1. Cu3CoMg2O6 (space group Pm), up-up-down spin configuration: r2SCAN D(E) averaged from about 0.4 eV below to about 0.4 eV above EF 0.289 states/eV per atom, spin polarization near the Fermi level -5.66 %, largest on-site spin moment 2.465 μ_B
2. Pt9MnHf2 (space group P4/mmm): r2SCAN D(E) averaged from about 0.4 eV below to about 0.4 eV above EF 0.499 states/eV per atom, spin polarization near the Fermi level 12.16 %, Hill shear modulus 100.1 GPa, E_Hill 263.7 GPa, elastic modulus C11 336.6 GPa, elastic modulus C12 190.0 GPa
3. Pd9Mn2Zr (space group P4/mmm), +2.4% uniaxial deformation along [100]: PBEsol+SOC D(E) averaged from about 0.4 eV below to about 0.4 eV above EF 0.742 states/eV per atom, largest on-site spin moment 3.821 μ_B, maximum absolute local orbital moment 0.011 μ_B
4. Sn13C (space group Imm2): EV93 D(E) averaged from about 0.4 eV below to about 0.4 eV above EF 0.166 states/eV per atom
5. MoCuF6 (space group R-3): PBEsol D(E) averaged from about 0.4 eV below to about 0.4 eV above EF 0.527 states/eV per atom, spin polarization near the Fermi level 96.77 %, largest on-site spin moment 1.103 μ_B
6. Ga6NPAs4 (space group Pm): LDA D(E) averaged from about 0.4 eV below to about 0.4 eV above EF 0.037 states/eV per atom
7. lanthanum (La) (space group I4/mmm): PBEsol+SOC D(E) averaged from about 0.4 eV below to about 0.4 eV above EF 1.604 states/eV per atom
8. Fe11Si (space group Cmmm), pressure: 3 GPa: PBEsol D(E) averaged from about 0.4 eV below to about 0.4 eV above EF 0.885 states/eV per atom, spin polarization near the Fermi level 19.00 %, largest on-site spin moment 2.382 μ_B
9. Pt2MnZr (space group I-4m2), ferromagnetic alignment: AM05 D(E) averaged from about 0.4 eV below to about 0.4 eV above EF 0.524 states/eV per atom, spin polarization near the Fermi level -43.24 %, largest on-site spin moment 3.346 μ_B
10. Al5Cu6W (space group Cmmm): SG4 D(E) averaged from about 0.4 eV below to about 0.4 eV above EF 0.390 states/eV per atom
11. Au2AgCuBa4O8 (space group I4/mmm), pressure: 5 GPa: PBEsol (remark: doubtful: the average over energy may be far from the value at the Fermi level itself, and can even change the other way) D(E) averaged from about 0.4 eV below to about 0.4 eV above EF 0.600 states/eV per atom
12. WMoNb2Se8 (space group Pm): rSCAN D(E) averaged from about 0.4 eV below to about 0.4 eV above EF 0.379 states/eV per atom
13. TaTi3C3 (space group Cmcm), (010)-plane biaxial strain: -0.8%: r2SCAN+SOC D(E) averaged from about 0.4 eV below to about 0.4 eV above EF 0.338 states/eV per atom
14. L10 FePd (space group P4/mmm), spins 120° spiral: PBEsol D(E) averaged from about 0.4 eV below to about 0.4 eV above EF 1.450 states/eV per atom, largest on-site spin moment 2.797 μ_B, energy relative to the FM-initialized state 220.7 meV per Fe atom [observed: FePd (P4/mmm): ordered moment 3.01 μB (for Fe, extrapolated from room temperature to 0 K, by neutron diffraction)]
15. Mg3Y2Lu2Co2 (space group C2/m), C2/m order with 75% unlike pairs: r2SCAN+rVV10 D(E) averaged from about 0.4 eV below to about 0.4 eV above EF 0.816 states/eV per atom
16. Zr4HfSe5Te5 (space group P3m1), uniaxial [1-100] strain of +3%, laterally clamped: HSE06 D(E) averaged from about 0.4 eV below to about 0.4 eV above EF 0.158 states/eV per atom
17. PbMo3O8 (space group Immm): vdW-DF-C09 D(E) averaged from about 0.4 eV below to about 0.4 eV above EF 0.523 states/eV per atom, spin polarization near the Fermi level 15.84 %, largest on-site spin moment 0.803 μ_B
18. Cr2NbVO8 (space group P2/m), on the lattice of Ti2NbVO8: AM05 D(E) averaged from about 0.4 eV below to about 0.4 eV above EF 0.334 states/eV per atom, spin polarization near the Fermi level 94.76 %, largest on-site spin moment 2.387 μ_B
19. Mg3AuRh4 (space group I4_1/amd): PBEsol D(E) averaged from about 0.4 eV below to about 0.4 eV above EF 0.849 states/eV per atom
20. RuZrSi (space group Pnma), +1.2% uniaxial deformation along [001]: r2SCAN D(E) averaged from about 0.4 eV below to about 0.4 eV above EF 0.445 states/eV per atom, strain energy 1.020 meV per atom, uniaxial stress (tension positive) 1.730 GPa
21. Ni2PtPd5Co4 (space group P1), ordered P1 structure with 40% unlike-atom pairs: HISS (remark: doubtful: the cells may be in different spin or electronic states, so their differences needn't come from the stated change) D(E) averaged from about 0.4 eV below to about 0.4 eV above EF 0.274 states/eV per atom, spin polarization near the Fermi level -21.04 %, largest on-site spin moment 2.438 μ_B
22. PtNi3Rh4Ge4 (space group P-43m): r2SCAN+SOC D(E) averaged from about 0.4 eV below to about 0.4 eV above EF 0.443 states/eV per atom
23. Sn2Au5Cu5 (space group P2), pressure: 7.5 GPa: HSE06 D(E) averaged from about 0.4 eV below to about 0.4 eV above EF 0.225 states/eV per atom
24. Ti6C3N2 (space group C2/m), -3% biaxial strain in the (010) plane: optPBE-vdW D(E) averaged from about 0.4 eV below to about 0.4 eV above EF 0.356 states/eV per atom, strain energy 30.90 meV per atom, mean in-plane stress σ∥ (positive = tensile) -15.55 GPa